DFT results

When AuCaBi (F-43m) is calculated with PBEsol+SOC, the volume is 26.8 Å³ per atom. In the lab, it shows a volume of 26.80 Å³/atom (diffraction).

When Lu₂AsBi (R3̄m, no. 166) is calculated with r²SCAN, the volume is 26.1 Å³ per atom.

When SnB (R3m, no. 160) is calculated with r2SCAN+SOC, the volume is 16.9 Å³ per atom.

We ran r2SCAN+SOC on SnGe₅Se₅Te (P3m1, no. 156) (at 0.5 gigapascals) and found that its volume is 24.8 Å³ per atom.

We ran PET-MAD-S 1.6 (machine-learned potential) on Ru₅Ag₂ (I4/mmm, no. 139) and found that its volume is 14.6 Å³ per atom.

When WVZr₄N₆ (C2/m, no. 12) is calculated with r²SCAN (remark: not the ground state), the volume is 11.3 Å³ per atom.

When Ag₂BaSiSe₄ (I4̄2m, no. 121) is calculated with HSE, the volume is 26.5 Å³ per atom.

We ran rev-vdW-DF2 on BTe (Fmm2, no. 42) and found that its volume is 21.2 Å³ per atom.

We ran r²SCAN on AlTiSe (P4/nmm, no. 129) and found that its volume is 17.5 Å³ per atom.

We ran GGA-PBEsol on SrCa2Te2Se (C2/m) (remark: doubtful: it relaxed to a cell whose proportions differ from the given one's by over 8%) and found that its volume is 30.7 Å³ per atom.

We ran LDA on SrPd2P2 (I4/mmm) and found that its volume is 16.8 Å³ per atom. Measurements on it find a volume of 17.48 Å³/atom (diffraction).

We ran GGA-PBEsol on Al₆Sc₂Y (P6/mmm, no. 191) and found that its volume is 18.9 Å³ per atom.

When LaFeCoP2 (I-4m2) is calculated with HSE12s, the volume is 15.3 Å³ per atom.

When HgPb₄Se₂Te₃ (R3m, no. 160) is calculated with rev-vdW-DF2, the volume is 31.1 Å³ per atom.

We ran SCAN0 on Ga₃CuAs₂Se₂ (P4̄m2, no. 115) (at 3 gigapascals) and found that its volume is 21.2 Å³ per atom.

We ran TM on MnO (R3m, no. 160) and found that its volume is 12.7 Å³ per atom. Experiment gives MnO (Fm-3m) a volume of 10.99 Å³/atom (diffraction).